DFT results

Calculations on K4P2Zn in R-3m with DFT-r2SCAN yield an average volume per atom of 34 Å3/atom. Experimentally, it has a volume of 34.53 Å³/atom (diffraction).

Calculations on KMnO2 in C2/m with r²SCAN+U+rVV10 yield a ΔEf of -2.0 eV atom⁻¹.

With DFT-r2SCAN, we obtain for PdCuAu in I4mm an average volume per atom of 15 Å3/atom.

With DFT-r2SCAN, we obtain for Lu2YPt2 in P3m1 a ΔEf of -1.2 eV atom⁻¹.

With DFT-PBE, we obtain for CoPW in P-62m a ΔEf of -0.5 eV atom⁻¹.

Calculations on CuF6Fe in R-3 with DFT-r2SCAN yield a mass per unit volume of 4.00 g/cm^3, an energy relative to competing phases of -29 meV/atom and a cohesive energy (E_coh) of 3.89 eV atom⁻¹.

Calculations on Cs2F6HeSi in Immm with r²SCAN0 yield a calculated band gap of 10.3 eV.

With r²SCAN+rVV10, we obtain for ilmenite iron(II) titanate in R-3 (metal: Li) a reduction limit V_red (vs. Li) of 2.20 V and a Li capacity of the first reduction step of 353 mAh/g.